First-principles data

Q: What does r2SCAN meta-GGA give for RuRhAl2 (P4/mmm)?
A: The mean atomic volume is 13.2 Å³/atom.

Q: What does DFT (PBEsol) give for Ta2AsPO10 (C2)?
A: The mean atomic volume is 13.3 Å³/atom.

Task: estimate the PET-OMAD-S+D3(BJ) (machine-learned potential) result for 6H-CdI2 (P3m1).
Answer: mean atomic volume 32.3 Å³/atom
Experiment gives CdI2 (R-3m) a volume of 35.47 Å³/atom (diffraction).

Task: estimate the DFT (PBE) result for Sc3BiO4Se2 (Amm2).
Answer: mean atomic volume 16.2 Å³/atom

Task: estimate the PET-OMAD-S (machine-learned potential) result for In3Al3Ga2As8 (Pm).
Answer: mean atomic volume 24.7 Å³/atom

Q: What does PET-OMAD-S (machine-learned potential) give for Pd3Bi2Se2 (C2/m)?
A: The mean atomic volume is 21.3 Å³/atom.

Task: estimate the DFT (PBE) result for rock-salt PbTe (Fm-3m).
Answer: mean atomic volume 35.3 Å³/atom
In experiments on it, the volume is 29.18 Å³/atom (diffraction).

Task: estimate the DFT (PBE) result for MnFe2 (Cmmm).
Answer: mean atomic volume 11.2 Å³/atom

Q: What does SevenNet-0 (machine-learned potential) give for ruthenium oxide (RuO2) (Pa-3)?
A: The mean atomic volume is 9.8 Å³/atom.
In the lab, RuO2 (P42/mnm) shows a volume of 10.45 Å³/atom (diffraction).

Task: estimate the DFT-LDA result for MnFeCo (P3m1).
Answer: mean atomic volume 9.7 Å³/atom

Q: What does Stillinger-Weber (force field) give for Zn3CdTe2Se2 (Fmm2)?
A: The mean atomic volume is 26.8 Å³/atom.

Task: estimate the DFT (PBE) result for wulfenite (PbMoO4) (I41/a).
Answer: mean atomic volume 15.6 Å³/atom
In experiments on it, the volume is 14.90 Å³/atom (diffraction).